At the PET-OMat-S+D3(BJ) (machine-learned potential) level, InGa3Se2S2 (space group P3m1, No. 156) shows a bulk modulus B0 of 29 GPa.
At the PBE+D3(BJ) level, a 2D sheet of MgSn5O6 (space group Cm, No. 8) (1 layer thick) shows a heat of formation of -1.4 eV atom⁻¹.
According to HSE06, V substituting for W in WSeTe (space group P63mc) (under -1.5% of biaxial strain in the (0001) plane, 1 in 8) (remark: doubtful) has a M_tot per cell of 0.500 μB and a highest spin moment of any atom of 0.647 μB.
At the rSCAN level, a neutral vanadium-on-hafnium antisite in C15 HfV2 (calculated in a cell of 24 atoms) shows an electronic density of states near the Fermi level (within about 0.4 eV) of 1.998 states/eV per atom.
According to PET-OMAD-S (machine-learned potential), the (11-20) surface of MgCu3 (space group R-3m) (6.8 Å film) has a surface energy γ of 1.2 J m-2.
According to revTPSS, berndtite (tin(IV) sulfide) (space group P-3m1, No. 164) (remark: doubtful: it includes the strain energy of another functional's geometry) has a heat of formation of -0.5 eV atom⁻¹. As measured, it has a formation enthalpy of -167 kJ/mol (298 K).
According to PET-MAD-S 1.6 (machine-learned potential), NbGaC2 (space group P-3m1, No. 164) has a mean atomic volume of 13 Å³ per atom.
At the LDA level, substitutional yttrium on the hafnium site in HfSiC2 (space group R3m, No. 160) (at a (0001) biaxial strain of +2.25% (ordered structure's axes), site fraction 1/7) (remark: doubtful) shows a M_tot per cell of 0.996 μB.
According to revPBE, the (10-10) surface of Al6SbAs5 (space group P31m, No. 157) (t_film = 18.3 Å) has an electron affinity (EA) of 3.7 eV.
At the PBE level, N substituting for C in zinc-blende SnC (space group F-43m) (12.5% N) shows a calculated energy separation between the highest filled and lowest empty states of 0.000 eV.
According to WC, the (1 0 0) surface of LaCuAl3 (space group I4mm, No. 107) (t_film = 10.6 Å) has an electronic density of states near the Fermi level (within about 0.2 eV) of 0.511 states/eV per atom.
According to PBEsol, the (11-20) surface of Pb2SeTe (space group R-3m, No. 166) (t_film = 4.5 Å) has a calculated lowest direct band-gap energy E_dir of 1.309 eV. In experiments on bulk PbSe0.5Te0.5 (alloy, Fm-3m), the band gap is 0.3 eV (300 K, optical gap).
According to r2SCAN, PdAu2Cu3Sn6 (space group R3, No. 146) has an electronic density of states near the Fermi level (within about 0.4 eV) of 0.323 states/eV per atom.
According to r2SCAN, substitutional sulfur on the nitrogen site (site 1 of 2) in TaNbN (space group P31m, No. 157) (substitution level 1/9) has an electronic density of states near the Fermi level (within about 0.4 eV) of 0.438 states/eV per atom.
At the r²SCAN+rVV10 level, Sc3AlInN5 (space group Imm2, No. 44) (remark: doubtful: it includes the strain energy of another functional's geometry) shows a mixing enthalpy with respect to Immm Sc3In2N5 and Immm Sc3Al2N5 of 10.91 meV/atom.
According to PBEsol, the (1 1 0) surface of orthorhombic tridymite (silicon dioxide) (space group C2221, No. 20) (t_film = 13.0 Å) has a calculated bandgap energy of 2.1 eV. Experiment gives bulk SiO2 (quartz, P3121) a band gap of 9.0 eV (approximate).
At the r2SCAN level, substitutional arsenic on the sulfur site (site 3 of 4) in Zn3Al2S6 (space group R3, No. 146) (substitution level 1/18) shows a M_tot per cell of 1 μB and a highest spin moment of any atom of 0.372 μB.
At the PET-OMat-S (machine-learned potential) level, a neutral vacant barium site (site 1 of 2) in Ba3CaRu2O9 (space group P63/mmc, No. 194) (30-atom supercell, elemental reference states) shows a ΔEf of 6.2 eV.
According to PBE, a (101) film of AgAu (about 10 Å thick ({111} on the underlying cubic axes), with Pt for the outermost Ag) has an electronic density of states near the Fermi level (within about 0.2 eV) of 0.464 states/eV per atom.
According to PBE+D3(BJ), substitutional mercury on the indium site (site 2 of 3) in In3GaSe3S (space group P3m1, No. 156) (substitution level 1/12) has a cell parameter a of 3.939 Å, a length of lattice vector c of 15.94 Å, an average bond length at the dopant site (4 nearest neighbors) of 2.697 Å and a volumetric strain based on volume per atom of -1.038 %.
At the PBE level, a (001)-oriented slab of ZrNi (thickness of about 8 Å, with substitution of the outermost Ni by Si) shows an electronic density of states near the Fermi level (within about 0.2 eV) of 1.074 states/eV per atom.
At the PBE+D3(BJ) level, CdSnS3 (space group R3m, No. 160) shows a cell parameter a of 3.844 Å, a length of lattice vector c of 25.30 Å, a crystal density of 5.037 g cm⁻³, a mean nearest-neighbour distance of 2.565 Å and an average interlayer distance d of 8.432 Å.
According to PBE+D3(BJ), a 2D sheet of GeSSe (space group P21/m, No. 11) (N = 2 layers) has a WF of 5.6 eV.
At the LDA level, a 2D sheet of β-CdH2O2 (1 layer thick) shows a calculated bandgap energy of 2.2 eV. In the lab, CdH2O2 (P-3m1) shows a band gap of 4.45 eV (nanostructure, 40 nm, optical absorption).